First-principles data

DFT-PBE gives layered CoLiO2 (space group R-3m) (remark: without LO-TO splitting) a top optical phonon of 569 cm⁻¹. Experimentally, it has a highest zone-centre phonon of 595 cm⁻¹ (rhombohedral layered, Raman spectroscopy). PET-MAD-S 1.6+D3(BJ) (machine-learned potential) gives AlSb (under biaxial strain of -1.2% in the (001) plane) (remark: without LO-TO splitting) a top optical phonon of 314 cm⁻¹. As measured, unstrained AlSb (F-43m) has a highest zone-centre phonon of 319 cm⁻¹ (infrared reststrahlen reflectivity). CHGNet 0.3.0 (machine-learned potential) predicts that O3TiZn (space group Imma) (remark: without LO-TO splitting) has a top optical phonon of 737 cm⁻¹. PET-OMat-S (machine-learned potential) predicts that MoN6Nb5 (space group P-6m2) (remark: without LO-TO splitting) has a top optical phonon of 642 cm⁻¹. r²SCAN+D3(BJ) gives WMoS2Se2 (space group P-6m2) (+1% biaxial strain in the (0001) plane) (remark: without LO-TO splitting) a top optical phonon of 457 cm⁻¹. PET-OMAD-S (machine-learned potential) predicts that N2TiZr (space group P4/mmm) (remark: without LO-TO splitting) has a top optical phonon of 578 cm⁻¹. DFT (r2SCAN) predicts that Cl2CsI (space group R-3m) (shear strain of +4.5% between the [0001] and [1-100] directions) (remark: without LO-TO splitting) has a top optical phonon of 261 cm⁻¹. SevenNet-0 (machine-learned potential) predicts that BeY2P2S (space group P-6m2) (remark: without LO-TO splitting) has a top optical phonon of 806 cm⁻¹. SevenNet-l3i5 (machine-learned potential) predicts that β-ClCu (under biaxial strain of +0.5% in the (0001) plane) (remark: without LO-TO splitting) has a top optical phonon of 234 cm⁻¹. When unstrained ClCu (F-43m) is measured, the highest zone-centre phonon is 166 cm⁻¹ (4.2 K, inelastic neutron scattering). PET-OMat-S (machine-learned potential) gives CuI4Na3 (space group R-3m) (remark: without LO-TO splitting) a top optical phonon of 179 cm⁻¹. PBEsol+U predicts that Ti3AlN (space group Pm-3m) (at 6 GPa) (remark: without LO-TO splitting) has a top optical phonon of 671 cm⁻¹. PET-OMAD-S (machine-learned potential) predicts that O12ReW3 (space group Im-3m) (remark: without LO-TO splitting) has a top optical phonon of 992 cm⁻¹.